Computed values

crystal; space group; system; functional; remark; cell volume per atom [Å³/atom]; observed
rhombohedral Ti5Si; R32; -; r²SCAN; -; 16.2; -
tetragonal CuAg2SbTe4; I-42m; [100] axis strained uniaxially by -1%; r2SCAN+rVV10; -; 30.7; -
orthorhombic ZnSr2O3; Pnma; -; r²SCAN; -; 14.6; -
triclinic Bi4MgO8; P-1; -; GGA-PBEsol; -; 15.1; -
Al3NPAs; Imm2; -; GGA-PBEsol; -; 17.0; -
C2F6S; P21/m; at 4 GPa; LDA; -; 10.7; -
hexagonal CeHCl2; P63/mmc; -; LDA; -; 20.3; -
rhombohedral InS; R-3m; -; rev-vdW-DF2; -; 26.8; InS (Pnnm): volume 23.29 Å³/atom (diffraction)
tetragonal MgRbH2Cl; P4/mmm; -; vdW-DF2; -; 19.5; -
rhombohedral SnSb2Te4; R-3m; -2.4% equibiaxial strain in (0001); BEEF-vdW; -; 34.1; unstrained SnSb2Te4 (R-3m): volume 31.94 Å³/atom (diffraction)
tetragonal Zn5CdSe6; P-4m2; -; PET-OMat-S (machine-learned potential); -; 24.6; -
orthorhombic SiC; Pnnm; pressurized to 6 GPa; PET-OMAD-S (machine-learned potential); -; 10.5; SiC (27-layer polytype, R3m) at ambient pressure: volume 10.34 Å³/atom (diffraction)
BaCuGe3; I4mm; -; LDA; -; 20.1; -
tetragonal AlInSc2N4; P4mm; -; r²SCAN; -; 11.1; -
Zr4PdAg; Cmmm; -; EAM (force field); doubtful: it relaxed to a cell whose proportions differ from the given one's by over 8%; 21.2; -
monoclinic Pb7Se2Te5; C2/m; -; GGA-PBEsol; -; 31.9; -
orthorhombic IrGe; Pnma; -; optB88-vdW; -; 16.4; volume 15.37 Å³/atom (diffraction)
cubic AlNi; P213; -; r²SCAN; -; 12.0; AlNi (Pm-3m): volume 11.96 Å³/atom (diffraction)
Ta2AuAl; Cmm2; -; TM; -; 16.8; -
monoclinic Ga2Ag2SeTe3; C2; -; HISS; -; 28.9; -
tetragonal AgPdLu2; P4/mmm; [110] axis strained uniaxially by +0.5%; r²SCAN; -; 21.1; -
Zr2PdGa; P4/mmm; -; r2SCAN+D3(BJ); -; 18.0; -
tetragonal Ru5NiTi; P4/mmm; -; GGA-PBEsol; -; 14.0; -
orthorhombic Pt3NiTa6; Amm2; -; r²SCAN; -; 16.5; -
hexagonal Li3P; P63/mmc; -; LDA; -; 13.9; volume 14.63 Å³/atom (167 K, diffraction)
monoclinic Ga3N2Sb; Cm; -; GGA-PBEsol; -; 16.0; -
monoclinic Sn2Sc2O7; C2/m; -; HSE; -; 14.4; -
monoclinic ZnCd5Se2S2Te2; Cm; -; r²SCAN; -; 28.6; -
rhombohedral Hg4SiGe3; R3m; -; r²SCAN; -; 26.4; -
tetragonal Ag2Sc3Cd; P4/mmm; -; r²SCAN; -; 20.6; -
cubic MgS2; Pa-3; +1% equibiaxial strain in (001); r²SCAN; -; 19.1; -
monoclinic NiAg4; C2/m; -; GGA-PBEsol; -; 15.4; -